First-principles data

With DFT (PBE), we obtain for BaSn in Cmcm, orthorhombic (remark: doubtful) a mean carrier speed at the Fermi energy of 3.052 10⁵ m/s.
With PET-OMat-S (machine-learned potential), we obtain for Pb4SSe2Te in R3m, rhombohedral a bulk modulus B of 43 GPa.
Calculations on HfAlC2 in P4/mmm, tetragonal with TPSS yield a volume per atom of 11.5 Å^3/atom.
With DFT (PBE), we obtain for Ag in Im-3m a volume per atom of 17.9 Å^3/atom. Experiment gives Ag (Fm-3m) a volume of 17.05 Å³/atom (293 K, diffraction).
With HSE06 hybrid DFT, we obtain for a sheet of ScFeCl6 (+1% biaxial strain in its plane) an E_vac − E_CBM of 5.62 eV.
Calculations on ordered Si0.5Ge0.5 in Pm, monoclinic with DFT (PBE) yield a calculated energy gap of 0.41 eV. When Si0.5Ge0.5 (alloy, amorphous) is measured, the optical gap is 1.45 eV (film, hydrogenated a-Si,Ge:H, about 50 at.% Ge, glow discharge, Tauc plot).
With DFT (PBEsol), we obtain for a sheet of InGaS2 (remark: doubtful) an IP of 6.57 eV.
Calculations on Sr2HfTiO6 in Pmm2, orthorhombic (-1.2% (001) biaxial strain) with DFT (PBEsol) yield an electron band mass of 1.97 m_e.
With DFT (PBEsol), we obtain for ordered Si0.25Ge0.75O2 in C2, monoclinic (+1% uniaxial strain parallel to [100]) a longest O–neighbour distance in the first coordination sphere of 1.758 Å and a mean transverse normal strain of -0.166 %.
With SevenNet-0 (machine-learned potential), we obtain for KLiNb2O6 in R32, rhombohedral a ΔE_f of -2.42 eV per atom.
Calculations on ordered W0.75Mo0.25Te2 in P-6m2, hexagonal (+1.5% (0001) biaxial strain) with rev-vdW-DF2 yield a lattice constant a of 3.588 Å, a length of lattice vector c of 27.99 Å, a calculated density of 8.876 g/cc, a mean nearest-neighbour distance of 2.745 Å, a minimum first-shell distance around Te of 2.742 Å and a longest Te–neighbour distance in the first coordination sphere of 2.746 Å.
With DFT (PBEsol), we obtain for NdVO3 in Pm-3m, cubic (external pressure of 1.5 GPa) a calculated energy gap of 0.00 eV.
With optB88-vdW, we obtain for ordered HfS0.5Se1.5 in P3m1, trigonal (-1.5% (0001) biaxial strain) a calculated energy gap of 0.31 eV. In the lab, unstrained HfS0.5Se1.5 (alloy, P-3m1) shows a band gap of 1.35 eV (300 K, optical absorption edge).
With DFT (PBEsol), we obtain for ZnLa2O4 in I4/mmm, tetragonal a directional harmonic mean hole mass ⟨1/m_h*⟩⁻¹ of 0.673 m_e, a shear modulus (VRH average) of 61.36 GPa, a Hill-averaged Young's modulus of 162.4 GPa, a second-order elastic constant C11 of 250.2 GPa and a second-order elastic constant C12 of 85.26 GPa.
With DFT (PBEsol), we obtain for In6P5As in Pm (+2% biaxial strain in the (001) plane) a volume per atom of 26.6 Å^3/atom.
With PET-MAD-S 1.6 (machine-learned potential), we obtain for Zr2As3NS12 in Pm, monoclinic a min. optical phonon freq. at Γ (imag. as negative) of 39.74 cm^-1.
With PET-MAD-S 1.6 (machine-learned potential), we obtain for ordered W0.5Mo0.5Si2 in C2/m, monoclinic (-1.5% uniaxial strain parallel to [001]) a total energy per atom referenced to zero strain of 2.899 meV atom⁻¹ and a uniaxial stress (+ tensile, − compressive) of -4.888 GPa.
With MEAM (force field), we obtain for FePd (iron palladium) in P3m1, trigonal (remark: without LO-TO splitting) a highest optical phonon frequency at Γ of 224 cm^-1.
With SCAN, we obtain for ordered In0.5Ga0.5Se in P4/mmm, tetragonal a ΔE_f of -0.39 eV per atom.
With r²SCAN+rVV10, we obtain for Ba2Bi2Te5 in P-3m1, trigonal (in the unit cell of Pb2Bi2Te5) (remark: without LO-TO splitting) a highest optical phonon frequency at Γ of 134 cm^-1.
Calculations on Ti2Nb3VN6 in Cm, monoclinic with DFT (PBE) yield an electronic DOS in a window of about ±0.4 eV centered on the Fermi energy of 0.468 states/eV per atom, a degree of spin polarisation around E_F of 0.91 % and a largest local spin magnetic moment μ_spin of 0.339 μ_B.
Calculations on ordered Sc0.5In0.5N in P4/mmm, tetragonal (-1% uniaxial strain parallel to [110]) with PET-MAD-S 1.6 (machine-learned potential) (remark: without LO-TO splitting) yield a highest optical phonon frequency at Γ of 513 cm^-1.
With GFN1-xTB (tight binding), we obtain for Ti3NbO8 in P2/m (+3% biaxial strain in the (100) plane) an electronic DOS in a window of about ±0.4 eV centered on the Fermi energy of 0.336 states/eV per atom, a total energy per atom referenced to zero strain of 12.25 meV atom⁻¹ and a mean in-plane normal stress in the tension-positive convention of 6.837 GPa.
With DFT (PBE), we obtain for RuCuAl4 in P21/m, monoclinic (uniaxial [001] strain of +3%, laterally clamped) an electronic DOS in a window of about ±0.4 eV centered on the Fermi energy of 0.415 states/eV per atom.